Computed values

Measurements on LaSb (Fm-3m) find a volume of 34.35 Å³/atom (diffraction). r²SCAN+rVV10 predicts that rock salt lanthanum antimonide has an atomic volume of 35 Å^3/atom.

PET-MAD-S 1.6 (machine-learned potential) predicts that LaRu3Si2 in P6/mmm, hexagonal (ε_biax = +3% in the (0001) plane) has an E_strained − E_unstrained of 1.094 meV per atom and a mean in-plane stress σ_∥ (positive = tensile) of -1.581 GPa.

HSE06@PBE gives GeSi2O6 in C2, monoclinic (ε_biax = -1.5% in the (001) plane) a calculated energy gap of 6.7 eV.

MACE-MPA-0 (machine-learned potential) gives Nb3VN4 in Pm-3m, cubic an atomic volume of 11 Å^3/atom.

r²SCAN+rVV10 predicts that AlBP2 in P-6m2, hexagonal has an atomic volume of 21 Å^3/atom.

DFT (LDA) gives NiIrCl6 in C2, monoclinic (ε_[100] = -1.5%, uniaxial) an atomic volume of 19 Å^3/atom.

optB86b-vdW predicts that SrSn2Si2 in P-3m1, trigonal has an electronic density of states near the Fermi level (within about 0.2 eV) of 0.259 states/eV per atom.

DFT-PBEsol gives Ta2WRu9 in P4/mmm, tetragonal (ε_biax = -1% in the (001) plane) a lattice parameter a of 3.800 angstrom, a c of 11.67 angstrom, a density of 14.35 g/cc, an average distance from each atom to its closest neighbor of 2.685 angstrom, a minimum distance from W to its nearest neighbors of 2.683 angstrom and a maximum distance from W to its first-shell neighbors of 2.687 angstrom.

When Zr3Al (Pm-3m) is measured, the volume is 21.18 Å³/atom (diffraction). DFT-PBEsol predicts that Zr3Al in Pm-3n, cubic has an atomic volume of 21 Å^3/atom.

DFT-PBEsol predicts that TiSnO4 in C2, monoclinic (remark: doubtful) has an average distance from the Ti site to its 4 nearest neighbors of 1.804 angstrom.

DFT-PBE predicts that Cd2SSe in P3m1 has an atomic volume of 28 Å^3/atom.

Experimentally, HgTe (F-43m) has a volume of 33.50 Å³/atom (diffraction). BLYP+D3(BJ) predicts that cinnabar mercury telluride has an atomic volume of 29 Å^3/atom.

DFT-PBEsol gives In4ScBAs5N in P3m1, trigonal a density of 5.255 g/cc, an average distance from each atom to its closest neighbor of 2.361 angstrom, a lattice parameter a of 4.045 angstrom, a c of 20.15 angstrom and an average B-site bond length (first coordination sphere) of 1.458 angstrom.

DFT-PBEsol gives Sr4PtO6 in R-3c, rhombohedral (ε_[1-100] = +1%, uniaxial) a calculated energy gap of 2.2 eV.

MS2 gives a two-dimensional structure of ordered W0.5Mo0.5O3 (remark: doubtful) a VBM depth below vacuum of 8.3 eV.

DFT (r2SCAN) predicts that ScLuO3 in P21/m has a heat of formation of -3.9 eV/atom.

MACE-MPA-0 (machine-learned potential) predicts that Pt3Pd4NiSi8 in Pm (+3% uniaxial strain along [100], other dimensions held) has an E_strained − E_unstrained of 9.828 meV per atom and a uniaxial stress σ (positive in tension) of 6.836 GPa.

DFT (r2SCAN) predicts that SbTaBr8 in P2/m has an effective mass of electrons of 0.52 mₑ.

DFT (r2SCAN) gives O3-type sodium titanium disulfide a magnetization M of 0.2 μ_B/atom.

PET-OMat-S (machine-learned potential) predicts that Fe5B2Sn in I4/mcm has an atomic volume of 11 Å^3/atom.

Experimentally, Rb2GeSe3 (C2/m) has a volume of 33.99 Å³/atom (diffraction). CHGNet 0.3.0 (machine-learned potential) gives Rb2GeSe3 in C2/m, monoclinic an atomic volume of 37 Å^3/atom.

HSE06@PBE predicts that Mg2PBr in P-6m2 has a calculated energy gap of 1.6 eV.

Experimentally, unstrained ZrO2 (phase not stated) has a band gap of 5.8 eV (indirect). HSE06@PBE gives ZrO2 in Pca21 (+2% biaxial strain in the (001) plane) a calculated energy gap of 5.9 eV.

Measurements on MnSi (P213) find a formation enthalpy of -14.48 kcal/mol, or -0.314 eV/atom (298 K). DFT-PBEsol gives B20 manganese monosilicide a heat of formation of -0.6 eV/atom.

DFT (r2SCAN) predicts that WReSTe3 in P3m1, trigonal has an electronic density of states near the Fermi level (within about 0.2 eV) of 0.489 states/eV per atom.

DFT-PBE predicts that MnFePtNi in P4mm, tetragonal has an electronic density of states near the Fermi level (within about 0.4 eV) of 0.776 states/eV per atom and a largest on-site spin moment of 3.486 μ_B.

MACE-MPA-0 (machine-learned potential) gives CoCu2Al in P4/mmm, tetragonal a lowest optical phonon frequency at Γ (imaginary shown as negative) of 154.5 cm-1.

DFT-PBEsol predicts that Mo2Pt2Cu in I4mm, tetragonal (remark: doubtful: it includes the strain energy of another functional's geometry) has a heat of formation of -0.2 eV/atom.

DFT-PBE predicts that Co3PtSiGe in Pm, monoclinic has a heat of formation of -0.3 eV/atom.

DFT-PBE predicts that Co4Al3Fe in P4/mmm, tetragonal (P4/mmm ordering, 50% unlike pairs) has an atomic volume of 12 Å^3/atom.

GFN1-xTB (tight binding) predicts that RuCo2NiSi8 in P4/mmm, tetragonal (remark: doubtful: it relaxed to a cell whose proportions differ from the given one's by over 8%) has an incompressibility of 132 GPa.

DFT-PBE predicts that ordered Sn0.125Si0.875C in P3m1, trigonal has a heat of formation of -0.1 eV/atom.